Simulation summary

## rutile-type palladium(II) fluoride
PBEsol results
volume: 13.4 Å³ per atom
experiment: volume = 13.64 Å³/atom (diffraction)

## orthorhombic MoWVSi6 (Fmm2)
rev-vdW-DF2 results
volume: 13.4 Å³ per atom

## cubic Al4PN3 (P-43m)
PBEsol results
volume: 12.6 Å³ per atom

## Zn2Ge2Se3Te3 (Cm)
PBE+D3(BJ) results
volume: 26.2 Å³ per atom

## trigonal ordered PbSi1.5Ge0.5C2 (P3m1)
rev-vdW-DF2 results
volume: 15.1 Å³ per atom

## rhombohedral YbNaS2 (R-3m), +2% uniaxial strain parallel to [0001]
LAK results
volume: 22.3 Å³ per atom
experiment: unstrained YbNaS2 (R-3m): volume = 22.07 Å³/atom (diffraction)

## cubic AgZr3 (Pm-3m)
revPBE results
volume: 21.7 Å³ per atom
experiment: AgZr3 (P4/mmm): volume = 20.78 Å³/atom (diffraction)

## tetragonal LiBr2F (P4/mmm)
PET-MAD-S 1.6 (machine-learned potential) results
volume: 22.0 Å³ per atom

## tetragonal CaLi4N2 (I41/amd), biaxial ε_∥ = +1.2%, (001) plane
PBEsol results
volume: 12.9 Å³ per atom

## wurtzite CdTe (P63mc), +0.8% biaxial strain in the (0001) plane
WC results
volume: 34.8 Å³ per atom
experiment: unstrained CdTe (F-43m): volume = 34.01 Å³/atom (diffraction)

## orthorhombic ReLa3O8 (Cmcm), -0.5% uniaxial strain parallel to [100]
MACE-MPA-0+D3(BJ) (machine-learned potential) results
volume: 14.1 Å³ per atom
experiment: unstrained ReLa3O8 (P21/m): volume = 13.90 Å³/atom (diffraction)

## L12 Ni3Fe
AM05 results
volume: 10.5 Å³ per atom
experiment: volume = 11.14 Å³/atom (diffraction)

## trigonal Sc5InN5Sb (P3m1)
optB88-vdW results
volume: 16.9 Å³ per atom

## rhombohedral ordered Si0.5Ge0.5 (R3m)
MACE-MPA-0 (machine-learned potential) results
volume: 21.8 Å³ per atom

## trigonal ordered Ge0.5Si0.5O2 (P-3m1)
optB88-vdW results
volume: 19.6 Å³ per atom

## rhombohedral NbZrC2 (R-3m)
PBEsol results
volume: 11.8 Å³ per atom

## orthorhombic GeSn2C2 (Imm2), pressurized to 1 GPa
LDA results
volume: 16.7 Å³ per atom

## orthorhombic ordered Hf0.5Zr0.25Ti0.25O2 (Pmm2)
LDA results
volume: 10.4 Å³ per atom

## hexagonal gallium(III) nitride, biaxial ε_∥ = +3%, (0001) plane
Tersoff (force field) results
volume: 11.9 Å³ per atom
experiment: unstrained GaN (P63mc): volume = 11.52 Å³/atom (diffraction)

## Mn2IrCoGe2 (P-6m2), -1% biaxial strain in the (0001) plane
MACE-MPA-0 (machine-learned potential) results
volume: 13.5 Å³ per atom

## rhombohedral Ag4BaPSb (R3m)
PBE results
volume: 23.6 Å³ per atom

## monoclinic AlLuLa2O6 (Pm)
PBEsol results
volume: 15.7 Å³ per atom

## tetragonal ordered Zr0.5Ti0.5Cu (P4mm)
MACE-MPA-0 (machine-learned potential) results
volume: 16.1 Å³ per atom

## B4N3As (Pmm2), -0.5% biaxial strain in the (100) plane
MACE-MPA-0 (machine-learned potential) results
volume: 7.7 Å³ per atom